Calculated properties

PBEsol predicts that CdZn$_2$Ba$_3$ (P$\bar{3}$m1, No. 164) has a mean atomic volume of 33.2 Å³ per atom.
AM05 predicts that NiAs-type PtSb (P63/mmc) has a mean atomic volume of 20.9 Å³ per atom. In experiments on it, the volume is 20.20 Å³/atom (diffraction).